With PET-OMat-S (machine-learned potential), we obtain for tetragonal CoSi2 [I4/mcm, no. 140] an E_form of -0.3 eV per atom. In experiments on CoSi2 (Fm-3m), the formation enthalpy is -24.6 kcal/mol (298 K).
With DFT-r2SCAN, we obtain for trigonal Co3CuNi2 [P3m1, no. 156] (on the lattice of Co3PtNi2) a DOS within ~0.2 eV of EF of 0.901 states/eV per atom, a spin polarization near the Fermi level of -69.49 % and a maximum site-projected spin moment of 1.946 μ_B.
With PET-MAD-S 1.6 (machine-learned potential), we obtain for hexagonal Hf2CSe [P63/mmc, no. 194] (remark: without LO-TO splitting) a top zone-centre optical mode of 580 cm-1.
With DFT-HSE06, we obtain for orthorhombic Hf2ZrTiN4 [Pmmm, no. 47] a calculated bandgap of 0.0 eV.
With optB88-vdW, we obtain for tetragonal TaRh2Al [P4/mmm, no. 123] (-1% uniaxial strain along [110]) a DOS within ~0.2 eV of EF of 0.502 states/eV per atom and a mean Fermi speed of 5.985 10⁵ m/s.
Calculations on spinel MgV2O4 with LDA+SOC (remark: not the ground state) yield a net magnetic moment μ of 0.5 Bohr magnetons per atom.
Calculations on cubic W [Pm-3n, no. 223] (-1% uniaxial strain along [111]) with DFT-PBEsol yield a V/N of 16 Å3/atom. In the lab, unstrained W (Pm-3n) shows a volume of 16.42 Å³/atom (diffraction).
Calculations on KLaZrSnO6 [P-42c] with DFT-PBEsol yield an E_form of -2.8 eV per atom.